DFT results

With mBJ, we obtain for Y3Ga4N7 (C2/m) (remark: doubtful) a mean electron mass of 0.88 electron masses.

With HSE06@PBE, we obtain for BaSrZrSnO6 (F-43m) (-0.8% biaxial strain in the (001) plane) a computed band gap of 6.30 eV.

Calculations on cubic perovskite CsCaCl3 (Pm-3m, cubic) ((110) biaxial strain, ε = -1.5%) with r2SCAN+rVV10 yield an energy relative to the unstrained cell of 2.524 meV/atom and a mean in-plane stress, positive in tension of -0.893 GPa.

Calculations on Zr2Nb2MoC5 (R-3m) (+3% biaxial strain in the (11-20) plane) with MACE-MPA-0 (machine-learned potential) yield an energy relative to the unstrained cell of 34.15 meV/atom and a mean in-plane stress, positive in tension of 14.69 GPa.

Calculations on Ga5As2Sb3 (R3m) (-3% uniaxial strain along [0001]) with PET-OMAD-S (machine-learned potential) yield an energy relative to the unstrained cell of 6.948 meV/atom and a uniaxial stress, positive in tension of -2.828 GPa.

Calculations on Ba2CrNiO6 (P4/mmm, tetragonal) with PBE yield an energy of formation of -1.90 eV per atom.

With PBE, we obtain for SrCaRuO4 (I4mm, tetragonal) a lattice constant a of 3.848 Å, a lattice constant c of 12.61 Å, a density of 5.209 g/cm³ and a mean distance to the nearest neighbour of 2.089 Å.

With MACE-MPA-0 (machine-learned potential), we obtain for a sheet of HfTiSe2Te2 an energy of formation of -1.02 eV per atom.

With HSE06, we obtain for anti-Ruddlesden–Popper Ca4As2O (I4/mmm) a computed band gap of 1.94 eV.

With PBE, we obtain for CoNiSi2 (Pmm2, orthorhombic) a density of states within about 0.2 eV of the Fermi level of 0.370 states/eV per atom, a mean Fermi velocity of 3.904 10⁵ m/s, a spin polarisation near the Fermi level of -25.44 % and a largest spin moment on one atom of 0.330 μB.

With optB88-vdW, we obtain for orthorhombic perovskite RbNbO3 a volume of 13.9 Å³ per atom. When it is measured, the volume is 13.63 Å³/atom (300 K, diffraction).

With PBEsol, we obtain for Nd2ZnTiO6 (P4/mmm, tetragonal) (at 5 GPa) (remark: doubtful) a density of states within about 0.2 eV of the Fermi level of 1.555 states/eV per atom.

With PBE, we obtain for Sr2PbTi3O9 (P4/mmm, tetragonal) ((001) biaxial strain, ε = +0.5%) an energy relative to the unstrained cell of 0.521 meV/atom and a mean in-plane stress, positive in tension of 1.623 GPa.

Calculations on Sb2RuAlO6 (C2/m, monoclinic) (at 12 GPa) with PBE (remark: doubtful) yield a largest spin moment on one atom of 0.422 μB.

With PBE, we obtain for TiNiIn (Amm2, orthorhombic) a net moment of 0.20 μB per atom.

Calculations on monoclinic HfO2 with PBEsol yield a volume of 11.3 Å³ per atom. In the lab, it shows a volume of 11.53 Å³/atom (diffraction).